Simulation summary

| Crystal | Symmetry | System | Method | Theoretical min. direct gap [eV] | experiment |
|---|---|---|---|---|---|
| ordered In0.5Ga0.5P0.5As0.5 | Pmm2 | - | HSE03 | 0.697 | - |
| Na3Cl2Br | P-6m2 | +1.5% biaxial strain parallel to (0001) | GW (G0W0 from PBE) | 6.519 | - |
| Sr2AlNbO6 | P4/mmm | - | rev-vdW-DF2 | 1.113 | - |
| ordered Cd0.5Zn0.5Se | R3m | at the lattice parameters of CdZnS2 | WC | 0.907 | unstrained Cd0.5Zn0.5Se (alloy, F-43m): band gap 2.1 eV (experimental value quoted from Adachi's 2009 compilation) |
| ordered CuIn0.5Al0.5O2 | C2/m | +1% biaxial strain parallel to (010) | DFT-PBEsol | 1.061 | - |
| Ga2AlN3 | P63mc | - | DFT-PBE | 2.530 | Ga2AlN3 (alloy, P63mc): band gap 4.09 eV (film, photoluminescence peak) |
| Sr2ScNbO6 (strontium scandium niobium oxide) | Amm2 | +1.5% biaxial strain parallel to (010) | revPBE | 1.879 | - |
| ordered Hg0.5Cd0.5S0.75Se0.25 | P3m1 | -1% biaxial strain parallel to (11-20) | B3PW91 | 0.843 | - |
| In2AlAs3 (indium aluminum arsenide) | P3m1 | - | GW (G0W0 from PBE) | 0.837 | - |
| BAl3N4 | Pm | - | GW (G0W0 from PBE) | 5.781 | - |
| 4H-ZnS | P6_3mc | - | DFT-r2SCAN | 2.757 | band gap 3.85 eV (4H) |
| rock-salt ZnO | Fm-3m | - | HSEsol | 3.863 | ZnO (P63mc): band gap 3.37 eV (300 K) |
| ordered MgS0.5Te0.5 | Cm | - | DFT-r2SCAN | 2.250 | - |
| SnPBr | P3m1 | - | DFT-HSE06 | 1.838 | - |
| ZnSiN2 | P3m1 | +1.6% uniaxial strain along [1-100] | HSE06@PBE | 2.119 | - |
| Rb4TiPtCl12 | P-3m1 | - | DFT-HSE06 | 3.282 | - |
| dolomite-type Mg0.5Cd0.5CO3 | - | - | HSE06@PBE | 6.117 | - |
| TiSiC2 | P3m1 | -0.8% biaxial strain parallel to (11-20) | DFT-HSE06 | 1.683 | - |
| MgLaYO4 (magnesium lanthanum yttrium oxide) | I4mm | - | HSE06@PBE | 4.704 | - |
| ordered Sn0.75Ge0.25O2 | Cmmm | uniaxial strain ε = -1% along [001] | HSE06@PBE | 2.410 | - |
| ZnBa2TeO6 | Fm-3m | - | DFT-HSE06 | 1.996 | - |
| NaCl-type MgTe | - | +0.5% biaxial strain parallel to (001) | GW (G0W0 from PBE) | 3.097 | unstrained MgTe (F-43m): band gap 3.6 eV |
| MoSSe | - | 2D sheet | DFT-PBEsol | 1.614 | - |
| In2SiGeO7 | Cm | uniaxial [001] strain of +1.6%, laterally clamped | GLLB-SC | 4.850 | - |
| K6ZnS4 | P63mc | +1.5% uniaxial strain along [11-20], other dimensions held | HSE06@PBE | 2.997 | - |
| Al2O3 | R3m | +2.4% uniaxial strain along [0001], other dimensions held | HSE06@PBE | 5.847 | unstrained Al2O3 (sapphire, R-3c): band gap 9.0 eV |
| TlLuSeTe | R3m | - | DFT-r2SCAN | 2.231 | - |
| Pb2BiTaO6 | R-3 | - | vdW-DF-cx | 1.955 | - |
| ordered Sn0.5Si0.5O2 | Cmmm | -1% biaxial strain parallel to (001) | HSE06@PBE | 4.220 | - |
| ordered Ba0.5Ca0.5TiO3 | P4/mmm | uniaxial strain ε = +0.8% along [110] | DFT-r2SCAN | 2.454 | - |
| Al2S3 (aluminum sulfide) | Cc | - | PBE+D3(BJ) | 2.959 | Al2S3 (α, P61): band gap 4.1 eV (300 K) |
| CuAu-ordered GaP0.5As0.5 | - | - | PBE+D3(BJ)+SOC | 0.784 | GaP0.5As0.5 (alloy, F-43m): smallest direct gap 2.04 eV (polycrystal, 1e+17 carriers per cm³, 300 K, electroreflectance) |